- Ga5AsSb4 (space group I-4m2): DFT-r2SCAN lowest Γ-point phonon frequency excluding acoustic modes (imaginary reported as negative) 48.75 cm-1, orientation-averaged phonon thermal conductivity at 300 K 21.56 W/m-K, lattice thermal conductivity κ<sub>⊥</sub> (normal to c) at 300 K 24.05 W/m-K, κ<sub>l</sub>,avg (300 K, no isotope scattering) 21.98 W/m-K
- MoRu<sub>3</sub>Si<sub>4</sub> (space group R3, #146): DFT-PBEsol bulk modulus K 232 GPa
- ZrAg<sub>5</sub> (space group P-62m, #189): DFT-r2SCAN theoretical density 9.707 g cm⁻³, average nearest-neighbor distance 2.900 Å, length of lattice vector a 5.029 Å, lattice parameter c 4.925 Å, mean Zr-site bond distance (CN = 12) 2.944 Å
- Ag<sub>2</sub>InGaS<sub>4</sub> (space group I-42m, #121): PET-OMat-S (machine-learned potential) average volume per atom 24 A^3/atom
- wurtzite gallium nitride, +2% biaxial strain in the (10-10) plane: GFN1-xTB (tight binding) average volume per atom 13 A^3/atom [observed: unstrained GaN (P63mc): volume 11.52 Å³/atom (diffraction)]
- HfPdGeSi (space group Pmn2<sub>1</sub>, #31): DFT-PBEsol lowest Γ-point phonon frequency excluding acoustic modes (imaginary reported as negative) 76.30 cm-1
- WO2 (space group Fm-3m), +1% biaxial strain in the (001) plane: DFT-HSE06 lowest Γ-point phonon frequency excluding acoustic modes (imaginary reported as negative) -144.5 cm-1
- ZnMoO4 (space group P2/c), -3% biaxial strain in the (100) plane: DFT-PBEsol (remark: without LO-TO splitting) highest Γ-point phonon frequency 866 cm-1 [observed: unstrained ZnMoO4 (P2/c): highest zone-centre phonon 878 cm⁻¹ (powder, FT-Raman)]
- Cs<sub>2</sub>Ga<sub>2</sub>As<sub>2</sub>O (space group C2/m, #12), +2.25% shear strain between [100] and [010]: DFT-PBEsol lowest Γ-point phonon frequency excluding acoustic modes (imaginary reported as negative) 50.17 cm-1
- In<sub>3</sub>B<sub>2</sub>As<sub>5</sub> (space group Imm2, #44): DFT-HSE06 effective mass of electrons 0.08 m0
- In<sub>2</sub>GaB<sub>6</sub> (space group R-3m, #166): DFT-HSE06 theoretical E<sub>gap</sub> 0.0 eV
- FeCo<sub>2</sub>Ga (space group Fm-3m, #225), +2.4% biaxial strain in the (001) plane: HSE03 (remark: without LO-TO splitting) highest Γ-point phonon frequency 253 cm-1
- Ga<sub>6</sub>P<sub>2</sub>AsSb<sub>3</sub> (space group P3m1, #156), +2.4% uniaxial strain along [0001]: DFT-r2SCAN (remark: without LO-TO splitting) highest Γ-point phonon frequency 342 cm-1
- MnAlSi (space group I4/mmm, #139): DFT-PBEsol (remark: without LO-TO splitting) highest Γ-point phonon frequency 469 cm-1
- Au3Sn6BiSb2 (space group C2/m): vdW-DF3-opt2 (remark: doubtful: it includes the strain energy of another functional's geometry) heat of formation -0.1 eV atom⁻¹
- Pr₂Co₃CuB₄ (space group C222): DFT-PBEsol heat of formation -0.4 eV atom⁻¹